DFT results

| Formula | Symmetry | System | Theory | Remark | Result | lab value |
|---|---|---|---|---|---|---|
| zinc-blende cadmium monosulfide | - | - | DFT-PBE | doubtful: it includes the strain energy of another functional's geometry | energy relative to the wurtzite structure -1.07 meV/atom | - |
| AuCd | P63/mmc | on the lattice of AuSn | DFT-PBEsol | - | resistivity times mean free path, ρλ (in the basal plane) 12.51 10⁻¹⁶ Ω m²; resistivity times mean free path, ρλ (along c) 13.11 10⁻¹⁶ Ω m² | - |
| Li2CuGe | F-43m | - | PET-OMat-S (machine-learned potential) | - | bulk modulus 62 GPa | - |
| rock-salt InN | Fm-3m | - | DFT-PBEsol | - | volume 12.6 Å³ per atom | InN (P63mc): volume = 15.39 Å³/atom (diffraction) |
| NaCl-type barium monoselenide | - | +2% biaxial strain in the (001) plane, other dimensions held | SevenNet-0+D3(BJ) (machine-learned potential) | - | energy relative to the unstrained cell 8.918 meV/atom; mean in-plane stress, positive in tension 1.891 GPa | - |
| rock-salt baria | - | - | DFT-PBEsol | - | bulk modulus 78 GPa | bulk modulus = 66.2 GPa (halite, isothermal) |
| WMo2Pt | P4/mmm | - | DFT-r2SCAN | - | elastic Debye temperature 378.4 K | - |
| alpha-nickel sulphide | P6_3/mmc | - | DFT-PBEsol | without LO-TO splitting | highest zone-center phonon frequency 290 cm⁻¹ | NiS (R3m): highest zone-centre phonon = 370 cm⁻¹ (Raman) |
| AuIn2 | Fm-3m | -0.8% biaxial strain in the (001) plane | PET-OMat-S (machine-learned potential) | - | volume 24.3 Å³ per atom | unstrained AuIn2 (Fm-3m): volume = 22.91 Å³/atom (diffraction) |
| CaAlSiH | P3m1 | -1% biaxial strain in the (0001) plane | PET-OMAD-S (machine-learned potential) | - | energy relative to the unstrained cell 1.772 meV/atom; mean in-plane stress, positive in tension -1.720 GPa | - |
| Hf2VB6 | R-3m | - | WC | - | density of states within about 0.4 eV of the Fermi level 0.254 states/eV per atom | - |
| rock-salt barium monotelluride | - | - | mBJ | - | hole mass (harmonic mean over directions) 0.478 m_e | - |